First-principles data

Measurements on Sn3La (Pm-3m) find a volume of 27.34 Å³/atom (diffraction). When L12 Sn3La [Pm-3m] is calculated with r2SCAN, the mean atomic volume is 27.7 Å^3/atom.

We ran PBE on FeLi2H5 [Cmcm] and found that its theoretical E_gap is 0.00 eV.

We ran RPBE against the same mixture on RbMnFeS3 [C2221] (compare: mixture) and found that its RPBE reaction energy for formation from the competing phases is -26 meV atom⁻¹.

When CdMg2Nd [Fm-3m] is calculated with r2SCAN, the modulus of rigidity is 29.8 GPa and the Young's modulus of elasticity is 74 GPa.

We ran r2SCAN on Mn3TiP2 [Pmn21] and found that its total magnetic moment per atom is 0.00 μB/atom.

We ran HSE06 on Te2Se [C2] and found that its theoretical Eg (direct) is 0.94 eV.

We ran r2SCAN on Pd3Bi [I4/mmm] and found that its ρ is 12.70 g cm⁻³, its energy relative to competing phases is -6 meV atom⁻¹, its cohesive energy is 3.89 eV per atom and its density of states at the Fermi level is 0.22 per eV per atom.

We ran HSE06 on NaGe2N3 [Cmc21] and found that its mean atomic volume is 12.2 Å^3/atom.

We ran r2SCAN on MnCaN [P42/mmc] and found that its bulk elastic modulus is 89 GPa.

When MoCaSr2O6 [P21/c] is calculated with r2SCAN, the modulus of rigidity is 63 GPa and the Young's modulus of elasticity is 162 GPa.

When Sr4OI6 [P63mc] is calculated with r2SCAN+rVV10, the E_form is -2.19 eV per atom.

We ran r2SCAN on Mn3Ni8ZnAl4 [P4/mmm] and found that its maximum magnetic moment on an individual atom is 3.67 μ_B, its magnetisation μ0M is 0.91 T, its absolute spin polarisation at the Fermi level is 25 % and its min(E_non-FM) − EFM is 20 meV per magnetic atom.